Measurements on BaTaS3 (P63/mmc) find a volume of 23.31 Å³/atom (diffraction). With PET-OMat-S (machine-learned potential), we obtain for BaTaS3 in P63/mmc an atomic volume of 24.3 Å^3/atom.
With GGA-PBEsol, we obtain for Sr2HfSnO6 in P4/mmm a theoretical band-gap energy of 3.56 eV.
With GGA-PBEsol, we obtain for CuCo2Ni in Pmm2 a magnetic moment per atom of 1.01 μ_B/atom.
With GGA-PBEsol, we obtain for InAuS3 in Cc ((001) biaxial strain, ε = -1.5%) a strain energy Es of 2.160 meV atom⁻¹ and an average in-plane stress (σxx + σyy)/2 (tensile > 0) of -0.803 GPa.
As measured, PbO (P4/nmm) has a smallest direct gap of 2.84 eV (300 K, optical absorption). Calculations on α-PbO with HSE yield a theoretical smallest direct gap of 3.223 eV.
With GGA-PBE, we obtain for ordered CoGe0.625Si0.375 in R3 (under +4.5% shear between [0001] and [1-100]) a density of electronic states g(E) within roughly 0.4 eV on either side of the Fermi level of 0.469 states/eV per atom, a strain energy Es of 6.325 meV atom⁻¹ and a shear stress σs of 3.755 GPa.
Calculations on TiHfCN in P4/mmm (-1% biaxial strain in the (001) plane) with GGA-PBEsol yield a density of electronic states g(E) within roughly 0.2 eV on either side of the Fermi level of 0.307 states/eV per atom and a mean Fermi velocity ⟨vF⟩ of 6.488 10⁵ m/s.
Calculations on HfZrNb2O8 in Pmm2 with GGA-PBEsol yield an enthalpy of formation of -2.98 eV atom⁻¹.
With GGA-PBEsol, we obtain for FeCd13 in C2/m (uniaxially strained by -1.5% along [010]) (remark: doubtful) a strain energy Es of 0.525 meV atom⁻¹.
With WC, we obtain for Rb5Cl4I in P4/mmm a theoretical smallest direct gap of 3.891 eV.
Calculations on SrAg4AsSb in R3m (uniaxially strained by -0.8% along [0001]) with GGA-PBEsol yield a mean lateral strain ε_lat of 0.141 %.
Calculations on Ga3PAs2 in Imm2 (uniaxially strained by -1.5% along [001]) with GGA-PBE (remark: without LO-TO splitting) yield an ω_max(Γ) of 343 cm⁻¹.
With optB88-vdW, we obtain for Pb3SeTe2 in P-3m1 a lowest ω_opt(Γ) (< 0 if imaginary) of 37.36 cm⁻¹.
With r²SCAN, we obtain for ordered Hf0.5Zr0.5O2 in P-4m2 a theoretical band-gap energy of 4.80 eV.
Calculations on hexagonal LiZnSb with PW91 yield an enthalpy of formation of -0.39 eV atom⁻¹.
With GGA-PBE, we obtain for CrNiAs in P-62m (-2.4% biaxial strain in the (0001) plane) (remark: doubtful) a density of electronic states g(E) within roughly 0.2 eV on either side of the Fermi level of 0.526 states/eV per atom and a strain energy Es of 10.23 meV atom⁻¹.